Simulation summary

BaCoNb2O8 (P-1) was studied in r²SCAN+U, where its shear modulus equals 31.5 GPa, its Young's modulus equals 76.9 GPa, its Poisson ratio equals 0.22, its density equals 4.82 g/cm³, its hydrostatic bulk modulus equals 35.8 GPa and its universal anisotropy index equals 2.2.

Within DFT-r2SCAN, Zr2MnZn (P4/mmm) is found to have a plasma frequency of 3.96 eV, a rms Fermi velocity of 3.38 ×10⁵ m/s, a resistivity times mean free path of 12.0 ×10⁻¹⁶ Ω m², a lowest plasma frequency of 3.55 eV, a highest plasma frequency of 4.68 eV and a resistivity times mean free path along best axis of 8.66 ×10⁻¹⁶ Ω m².

Within DFT-r2SCAN, Cu2BS3 (Cmc21) is found to have a resistivity times mean free path along worst axis of 26.2 ×10⁻¹⁶ Ω m².

Pd$_{2}$Cu$_{2}$Zn$_{7}$ (No. 44) was studied in DFT-r2SCAN, where its interband ε2 (0.5 eV) equals 70, its interband ε2 (0.75 eV) equals 51, its interband ε2 (1 eV) equals 32, its interband ε2 (1.25 eV) equals 21, its interband ε2 (1.5 eV) equals 18 and its interband ε2 (2 eV) equals 12.

La$_{2}$Ag$_{4}$Zn$_{3}$ (No. 69) was studied in DFT-r2SCAN, where its mean Bader charge (La) equals 1.41 e, its mean Bader charge (Ag) equals -0.52 e and its mean Bader charge (Zn) equals -0.25 e.

Within DFT-r2SCAN, La$_{6}$CoIr$_{2}$Au (No. 146) is found to have a permittivity at 633 nm (ε1) of -1.6 and a permittivity at 633 nm (ε2) of 17.

Sc$_{2}$ZrNiAu$_{2}$Al$_{3}$ (No. 38) was studied in DFT-r2SCAN, where its interband ε2 (0.5 eV) equals 52, its interband ε2 (0.75 eV) equals 36, its interband ε2 (1 eV) equals 35, its interband ε2 (1.25 eV) equals 31, its interband ε2 (1.5 eV) equals 25 and its interband ε2 (2 eV) equals 19.

Mn$_{2}$Co$_{2}$NiPtGa$_{2}$ (No. 115) was studied in DFT-r2SCAN, where its plasma frequency equals 5.18 eV, its rms Fermi velocity equals 7.05 ×10⁵ m/s, its resistivity times mean free path equals 13.9 ×10⁻¹⁶ Ω m², its lowest plasma frequency equals 5.15 eV, its highest plasma frequency equals 5.24 eV and its resistivity times mean free path along best axis equals 13.8 ×10⁻¹⁶ Ω m².

Within DFT-r2SCAN, ZrRuAu$_{2}$ (No. 123) is found to have an interband ε2 (3 eV) of 20 and an interband ε2 (5 eV) of 7.5.

Within DFT-r2SCAN, Mg7In2 (P-31m) is found to have a resistivity times mean free path along worst axis of 14.5 ×10⁻¹⁶ Ω m².

Within r²SCAN+rVV10 shifted to the HSE06 gap, SrCaPb$_{2}$Cl$_{8}$ (No. 10) is found to have a refractive index at long wavelengths of 1.84, an electronic permittivity of 3.38, a refractive index at 589 nm of 1.88, a birefringence at long wavelengths of 0.052, a birefringence at 589 nm of 0.057 and a Abbe number of 27.

Within DFT-r2SCAN, Fe$_{14}$GaSi (No. 123) is found to have a log moment slope with log volume of 0.60 and a hydrostatic bulk modulus of 164 GPa.

Ag$_{2}$CrO$_{5}$ (No. 15) was studied in DFT-r2SCAN, where its electron density of states mass equals 8.2 m_e, its effective density of conduction states at 300 K equals 5.9e+20 per cm³, its distance to the next conduction band of its spin equals 0.01 eV, its hole mass equals 1.2 m_e, its hole density of states mass equals 3.2 m_e and its effective density of valence states at 300 K equals 1.5e+20 per cm³.

SrPd₃CuB (P6/mmm) was studied in DFT-r2SCAN, where its field gradient Vzz (Pd) equals -9.95 ×10²¹ V/m², its field gradient's asymmetry (Pd) equals 0.64, its quadrupole coupling size (Pd) equals 159 MHz, its highest NQR line (Pd) equals 44.6 MHz, its field gradient Vzz (Cu) equals -5.35 ×10²¹ V/m² and its field gradient's asymmetry (Cu) equals 0.00.

Within DFT-r2SCAN, ScRhGaAl$_{4}$ (No. 123) is found to have an electrons per atom (filled shells, Sc 3d) of 2.2, a band centre from the Fermi level (filled shells, Sc 3d) of -2.22 eV, an electrons per atom (filled shells, Rh 4d) of 8.5, a band centre from the Fermi level (filled shells, Rh 4d) of -3.74 eV, an electrons per atom (filled shells, Ga 4s) of 1.0 and a band centre from the Fermi level (filled shells, Ga 4s) of -6.92 eV.

C$_{5}$H$_{4}$MnN$_{2}$O$_{5}$ (No. 4) was studied in r²SCAN+rVV10, where its volume equals 10.1 Å³/atom. Measurements on it find a volume of 10.62 Å³/atom (293 K, diffraction).

Within r²SCAN+U, CrVO3 (R-3) is found to have a volume of 9.9 Å³/atom.

Within DFT-r2SCAN, Cu$_{9}$Al$_{2}$Ge (No. 123) is found to have an electrons per atom (filled shells, Ge 4p) of 3.4 and a band centre from the Fermi level (filled shells, Ge 4p) of -4.28 eV.

Within r²SCAN+rVV10, La$_{4}$AuSe$_{2}$S (No. 10) is found to have an absorption of a small sphere in water (400 to 700 nm) of 26 μm²/μm³ and an absorption of a small sphere in water (700 to 1350 nm) of 10 μm²/μm³.

TaNb14Mo (P4/mmm) was studied in DFT-r2SCAN, where its bulk modulus equals 181 GPa.

Y2PdSn2 (C2/m) was studied in DFT-r2SCAN, where its electrons per atom (filled shells, Sn 5p) equals 3.0 and its band centre from the Fermi level (filled shells, Sn 5p) equals -2.66 eV.

Within DFT-r2SCAN, MgIn$_{4}$ (No. 123) (remark: metallic, and in good metals electrons carry most of the heat) is found to have a bulk over shear modulus of 5.11, a longitudinal sound speed of 2.93 km/s, a transverse sound speed of 1.15 km/s, a mean sound speed of 1.31 km/s, a Debye temperature of 134 K and a minimum lattice thermal conductivity of 0.34 W/(m K).

K$_{3}$AcU$_{2}$O$_{9}$ (No. 164) was studied in r²SCAN shifted to the HSE06 gap+SOC, where its refractive index at 589 nm (across c) equals 1.99 and its refractive index at 589 nm (along c) equals 2.00.

Na$_{2}$ZnGeBr$_{6}$ (No. 146) was studied in r²SCAN+rVV10, where its electron density of states mass equals 1.1 m_e, its effective density of conduction states at 300 K equals 2.7e+19 per cm³, its distance to the next conduction band equals 0.67 eV, its hole mass equals 5.2 m_e, its hole density of states mass equals 9.6 m_e and its effective density of valence states at 300 K equals 7.4e+20 per cm³.

Within DFT-HSE06, C$_{4}$H$_{8}$Br$_{2}$N$_{4}$ (No. 14) is found to have a calculated band gap of 4.83 eV.

Sr$_{2}$Ti$_{2}$SbAsOF$_{2}$ (No. 107) was studied in DFT-r2SCAN, where its mean electron mass equals 0.60 m_e.

Fe$_{4}$Ru$_{8}$Ga$_{3}$Ge (No. 166) was studied in DFT-r2SCAN, where its states at the Fermi level per eV per atom of its element (Fe 3d) equals 0.30, its states at the Fermi level per eV per atom of its element (Ru 4d) equals 0.79, its states at the Fermi level per eV per atom of its element (Ga 4s) equals 0.026, its states at the Fermi level per eV per atom of its element (Ga 4p) equals 0.11, its states at the Fermi level per eV per atom of its element (Ge 4s) equals 0.022 and its states at the Fermi level per eV per atom of its element (Ge 4p) equals 0.11.

Ca4Pd (Ibam) was studied in DFT-r2SCAN, where its states at the Fermi level equals 0.75 per eV per atom.

Within DFT-r2SCAN, HfMnPt6 (P4/mmm) is found to have a mean Bader basin volume (Hf) of 11.1 Å³, a mean Bader basin volume (Mn) of 9.9 Å³ and a mean Bader basin volume (Pt) of 17.2 Å³.

Within DFT-r2SCAN, ScZr$_{2}$Co$_{2}$ (No. 127) is found to have a states at the Fermi level per eV per atom of its element (Sc 3d) of 0.88, a states at the Fermi level per eV per atom of its element (Zr 4d) of 0.88 and a states at the Fermi level per eV per atom of its element (Co 3d) of 0.62.

TiPd$_{9}$Bi$_{2}$ (No. 123) was studied in DFT-r2SCAN, where its nearest neighbours (Pd–Pd) equals 2.72 Å, its nearest neighbours (Ti–Pd) equals 2.72 Å and its nearest neighbours (Pd–Bi) equals 2.85 Å.

MgAs$_{2}$Se$_{4}$ (No. 12) was studied in DFT-r2SCAN, where its mean Bader basin volume (Mg) equals 6.3 Å³, its mean Bader basin volume (As) equals 17.4 Å³ and its mean Bader basin volume (Se) equals 31.1 Å³.